First-principles data

GGA-PBE run on Ta₇TiC₈ (Pmmm, no. 47) finished: unit-cell parameter a = 3.155 Å, b = 4.471 Å, lattice parameter c = 12.61 Å, ρ = 13.17 g/cc, ⟨d_NN⟩ = 2.225 Å, shortest C–neighbor distance in the first coordination shell = 2.209 Å
GGA-PBE run on In₂NAs (R3m, no. 160), biaxially strained by -3% in the (0001) plane finished: unit-cell parameter a = 3.808 Å, lattice parameter c = 20.41 Å, ρ = 6.193 g/cc, ⟨d_NN⟩ = 2.302 Å, shortest N–neighbor distance in the first coordination shell = 2.183 Å, first-shell N bond distance (max.) = 2.280 Å
GGA-PBEsol run on nickel monoaluminide (NiAl) (R3̄m, no. 166), biaxially strained by +1.5% in the (0001) plane finished: unit-cell parameter a = 2.741 Å, lattice parameter c = 11.49 Å, ρ = 5.706 g/cc, ⟨d_NN⟩ = 2.485 Å, shortest Al–neighbor distance in the first coordination shell = 2.485 Å, first-shell Al bond distance (max.) = 2.741 Å; vs observed: unstrained NiAl (Pm-3m): density 5.86 g/cm³
GGA-PBEsol run on ScCu₂ (I4/mmm, no. 139) finished: unit-cell parameter a = 3.254 Å, lattice parameter c = 8.260 Å, ρ = 6.533 g/cc, ⟨d_NN⟩ = 2.642 Å, shortest Sc–neighbor distance in the first coordination shell = 2.690 Å, first-shell Sc bond distance (max.) = 2.714 Å
GGA-PBEsol run on MgZnSe₂ (P3m1, no. 156), uniaxial [0001] strain of +1.5% finished: unit-cell parameter a = 4.068 Å, lattice parameter c = 6.812 Å, ρ = 4.211 g/cc, ⟨d_NN⟩ = 2.481 Å, shortest Zn–neighbor distance in the first coordination shell = 2.454 Å, first-shell Zn bond distance (max.) = 2.484 Å
GGA-PBEsol run on Ti₃SnSe₈, two-dimensional crystal finished: unit-cell parameter a = 7.174 Å, ⟨d_NN⟩ = 2.562 Å, distance between the outermost atomic planes = 3.121 Å, shortest Ti–neighbor distance in the first coordination shell = 2.550 Å, first-shell Ti bond distance (max.) = 2.556 Å
GGA-PBEsol run on TiHfCN (R3m, no. 160) finished: unit-cell parameter a = 3.126 Å, lattice parameter c = 15.25 Å, ρ = 9.744 g/cc, ⟨d_NN⟩ = 2.187 Å, shortest Hf–neighbor distance in the first coordination shell = 2.240 Å, first-shell Hf bond distance (max.) = 2.244 Å
r²SCAN run on copper disulphide (CuS₂) (Pa3̄, no. 205), uniaxial [111] strain of -1% finished: unit-cell parameter a = 5.774 Å, ρ = 4.404 g/cc, ⟨d_NN⟩ = 2.155 Å, shortest Cu–neighbor distance in the first coordination shell = 2.443 Å, first-shell Cu bond distance (max.) = 2.455 Å, average strain perpendicular to the loading direction = 0.256 %; vs observed: unstrained CuS2 (pyrite type, Pa-3): density 4.24 g/cm³; unstrained CuS2 (pyrite, Pa-3): a = 5.79 Å
GGA-PBE run on SrCo₂O₃ (Cmmm, no. 65), biaxially strained by +1.6% in the (010) plane finished: unit-cell parameter a = 3.896 Å, b = 11.29 Å, lattice parameter c = 3.743 Å, ρ = 5.114 g/cc, ⟨d_NN⟩ = 1.992 Å, shortest Co–neighbor distance in the first coordination shell = 1.836 Å
PBE+U run on GdCu₃Ga₇ (R3̄c, no. 167) finished: unit-cell parameter a = 7.937 Å, lattice parameter c = 20.39 Å
GGA-PBE run on SnSi4Ge5 (Cm), +3% uniaxial strain along [001] finished: unit-cell parameter a = 13.44 Å, b = 4.020 Å, lattice parameter c = 10.19 Å, ρ = 4.147 g/cc, ⟨d_NN⟩ = 2.456 Å, shortest Si–neighbor distance in the first coordination shell = 2.418 Å
GGA-PBEsol run on Mg₇Sn (P6̄m2, no. 187) (remark: doubtful: the k-mesh, or the interpolation on it, may be too coarse) finished: unit-cell parameter a = 6.266 Å, lattice parameter c = 5.288 Å
GGA-PBE run on InAl₅P₆ (Cm, no. 8), uniaxial [010] strain of -3% finished: unit-cell parameter a = 20.66 Å, b = 3.819 Å, lattice parameter c = 6.492 Å, ρ = 2.823 g/cc, ⟨d_NN⟩ = 2.380 Å, shortest In–neighbor distance in the first coordination shell = 2.508 Å
GGA-PBEsol run on AuAgBr₂ (R3m, no. 160) finished: unit-cell parameter a = 4.407 Å, ρ = 6.699 g/cc, ⟨d_NN⟩ = 2.631 Å
PBE+D3(BJ) run on WMo₂VTe₈ (Pm, no. 6), biaxially strained by +1.2% in the (001) plane finished: unit-cell parameter a = 6.393 Å, b = 3.511 Å, lattice parameter c = 12.98 Å, ρ = 8.269 g/cc, ⟨d_NN⟩ = 2.718 Å, shortest Te–neighbor distance in the first coordination shell = 2.658 Å
GGA-PBE run on Zr₂CN (R3̄m, no. 166) finished: unit-cell parameter a = 3.292 Å, lattice parameter c = 16.13 Å, ρ = 6.860 g/cc, ⟨d_NN⟩ = 2.324 Å
GGA-PBE run on Sc4O3S3 (P2/m) finished: unit-cell parameter a = 6.380 Å, b = 3.358 Å, lattice parameter c = 7.693 Å, ρ = 3.359 g/cc, ⟨d_NN⟩ = 2.261 Å, lattice parameter β (conventional cell) = 103.7 deg
PBE+U run on Sr4Mg3MnF16 (Cm) finished: unit-cell parameter a = 18.78 Å, b = 4.017 Å, lattice parameter c = 11.47 Å, lattice parameter β (conventional cell) = 127.5 deg
GGA-PBEsol run on Ta3VO10 (Pm), -1.6% biaxial strain in the (001) plane finished: unit-cell parameter a = 3.817 Å, b = 3.730 Å, lattice parameter c = 12.88 Å, ρ = 6.829 g/cc, ⟨d_NN⟩ = 1.856 Å, shortest Ta–neighbor distance in the first coordination shell = 1.871 Å
GGA-PBE run on Zr₄Cr₂C₃N₃ (P4mm, no. 99), non-spin-polarized finished: unit-cell parameter a = 3.202 Å, lattice parameter c = 13.38 Å, ρ = 6.619 g/cc, ⟨d_NN⟩ = 2.106 Å
GGA-PBE run on marcasite-type osmium diphosphide, uniaxial [010] strain of -0.8% finished: unit-cell parameter a = 5.142 Å, b = 5.889 Å, lattice parameter c = 2.949 Å, ρ = 9.378 g/cc, ⟨d_NN⟩ = 2.282 Å, shortest Os–neighbor distance in the first coordination shell = 2.349 Å; vs observed: OsP2 (Pnnm): a = 5.084, b = 5.874, c = 2.904 Å (120 K, diffraction, on the paper's own axes); unstrained OsP2 (orthorhombic, Pnnm): density 9.47 g/cm³
r²SCAN run on ZrNbRu₂Si₂ (Pm, no. 6), biaxially strained by +1% in the (010) plane finished: unit-cell parameter a = 6.614 Å, b = 3.708 Å, lattice parameter c = 11.29 Å, ρ = 7.958 g/cc, ⟨d_NN⟩ = 2.544 Å, shortest Si–neighbor distance in the first coordination shell = 2.404 Å
PBE+D3(BJ) run on TaNb₃S₄Se₄ (P3m1, no. 156), biaxially strained by +1.2% in the (0001) plane finished: unit-cell parameter a = 3.404 Å, lattice parameter c = 24.29 Å, ρ = 6.155 g/cc, ⟨d_NN⟩ = 2.527 Å, shortest Se–neighbor distance in the first coordination shell = 2.589 Å, first-shell Se bond distance (max.) = 2.613 Å
rVV10 run on WMo₃Se₄Te₄ (Imm2, no. 44), biaxially strained by +2.25% in the (010) plane finished: unit-cell parameter a = 3.552 Å, b = 27.33 Å, lattice parameter c = 6.134 Å, ρ = 7.239 g/cc, ⟨d_NN⟩ = 2.651 Å, shortest W–neighbor distance in the first coordination shell = 2.602 Å